Simulation summary

At the PET-OMat-S (machine-learned potential) level, orthorhombic zirconium vanadium silicide (ZrVSi4) (F222, No. 22) shows a heat of formation of -0.43 eV per atom.
According to PBEsol, langasite-type Ba3Ga3O14Si2Ta has a cell volume per atom of 14.1 Å³ per atom. When it is measured, the volume is 14.17 Å³/atom (298 K, diffraction).
At the PBE level, monoclinic tantalum tungsten silicide (TaWSi4) (C2/m, No. 12) (-1.2% biaxial strain in the (010) plane) shows a unit cell dimension a of 8.549 Å, a b-axis lattice constant of 3.284 Å, a c of 6.438 Å, a density of 9.458 g cm⁻³, a mean distance to the closest neighbouring atom of 2.636 Å and a shortest center-to-vertex distance in the Si coordination polyhedron of 2.630 Å.
According to r²SCAN, monoclinic Al3B5N8 (Cm, No. 8) has a shortest center-to-vertex distance in the B coordination polyhedron of 1.575 Å and a longest center-to-vertex distance in the B coordination polyhedron of 1.712 Å.
According to PBEsol, orthorhombic titanium vanadium niobium oxide (TiV2NbO8) (Cmm2, No. 35) (-1% uniaxial strain along [001]) has a unit cell dimension a of 6.520 Å, a b-axis lattice constant of 6.577 Å, a c of 5.790 Å, a density of 4.958 g cm⁻³, a mean distance to the closest neighbouring atom of 1.911 Å and a shortest center-to-vertex distance in the Ti coordination polyhedron of 1.927 Å.
According to PBEsol, tetragonal Ge2InO6Ta (P4/mmm, No. 123) has a cell volume per atom of 13.1 Å³ per atom.
At the GFN1-xTB (tight binding) level, trigonal Mo4S3Se4Te (P3m1, No. 156) (remark: doubtful: it relaxed to a cell whose proportions differ from the given one's by over 8%) shows a m_e* of 1.23 m0.
According to PET-OMAD-S+D3(BJ) (machine-learned potential), rhombohedral gallium aluminum nitride (GaAl6N7) (R3m, No. 160) (+3% biaxial strain in the (0001) plane) has a strain energy E_s of 25.77 meV per atom and an average in-plane normal stress (+ tensile, − compressive) of 12.60 GPa.
At the PET-OMat-S (machine-learned potential) level, orthorhombic TiPt3Al6 intermetallic (Amm2, No. 38) (at 5 GPa) shows a cell volume per atom of 14.7 Å³ per atom.
According to PET-OMat-S (machine-learned potential), tetragonal W2CoCu intermetallic (P4/mmm, No. 123) has a Voigt–Reuss–Hill shear modulus of 80.54 GPa, a VRH Young's modulus of 216.0 GPa, a single-crystal elastic constant C11 of 438.2 GPa, a single-crystal elastic constant C12 of 103.8 GPa, a single-crystal elastic constant C13 of 181.3 GPa and a single-crystal elastic constant C33 of 259.6 GPa.
According to PBE+D3(BJ), Be3CS (P3m1) (-1.2% biaxial strain in the (0001) plane) has a strain component in the direction normal to (0001) of -0.325 %.
According to PBEsol, orthorhombic barium manganese vanadium oxide (Ba2MnVO6) (Pmm2, No. 25) has a unit cell dimension a of 3.915 Å, a b-axis lattice constant of 7.719 Å, a c of 3.993 Å, a density of 6.559 g cm⁻³ and a mean distance to the closest neighbouring atom of 2.050 Å.
According to PBE, cubic BaHfO6SnSr (F-43m, No. 216) has a m_e* of 0.35 m0.
According to PBEsol, Zn6S5Se (P3m1) has a unit cell dimension a of 3.819 Å, a c of 18.75 Å, a density of 4.426 g cm⁻³, a mean distance to the closest neighbouring atom of 2.327 Å, a shortest center-to-vertex distance in the S coordination polyhedron of 2.309 Å and a longest center-to-vertex distance in the S coordination polyhedron of 2.333 Å.
According to PBEsol, orthorhombic Ca2Ge (-1.5% biaxial strain in the (001) plane) has a strain energy E_s of 2.843 meV per atom and an average in-plane normal stress (+ tensile, − compressive) of -1.040 GPa.
At the HSE06@PBE level, hexagonal SeZn (+0.8% uniaxial strain along [0001]) shows a theoretical min. direct gap of 2.104 eV. In experiments on unstrained SeZn (wurtzite, P63mc), the band gap is 2.8 eV (0 K, direct).
According to r²SCAN, orthorhombic Ru11Pt intermetallic (Pmm2, No. 25) (-0.75% uniaxial strain along [100]) has a D(E) averaged from about 0.4 eV below to about 0.4 eV above E_F of 0.836 states/eV per atom, a strain energy E_s of 1.140 meV per atom and a uniaxial tensile stress (negative in compression) of -3.788 GPa.
At the HSE06 level, Hf3SiO8 (P-43m) shows a theoretical bandgap energy of 5.93 eV.
At the PET-OMAD-S (machine-learned potential) level, cubic K2SnCl6 (Fm-3m) shows a cell volume per atom of 27.4 Å³ per atom. In the lab, it shows a volume of 27.45 Å³/atom (diffraction).
According to PBE, rhombohedral gallium aluminum nitride (Ga2AlN3) (R3, No. 146) (+2.4% biaxial strain in the (0001) plane, other dimensions held) has a mean distance to the closest neighbouring atom of 1.958 Å, a shortest center-to-vertex distance in the Ga coordination polyhedron of 1.980 Å and a longest center-to-vertex distance in the Ga coordination polyhedron of 2.021 Å.
At the PBEsol level, tetragonal ordered Cd0.5Hg0.5S (P-4m2, No. 115) shows a unit cell dimension a of 4.151 Å, a c of 5.841 Å, a density of 6.223 g cm⁻³ and a mean distance to the closest neighbouring atom of 2.532 Å.
At the MACE-MPA-0 (machine-learned potential) level, HFeSe2 (Pnnm) (+4.5% biaxial strain in the (100) plane, other dimensions held) shows a strain energy E_s of 21.80 meV per atom and an average in-plane normal stress (+ tensile, − compressive) of 4.436 GPa.
At the PBEsol level, HfTi2VSe8 (Pmmm) (remark: doubtful: it includes the strain energy of another functional's geometry) shows a heat of formation of -0.88 eV per atom.
At the MACE-MPA-0 (machine-learned potential) level, GaInAsSb (Pmm2) shows a cell volume per atom of 29.8 Å³ per atom.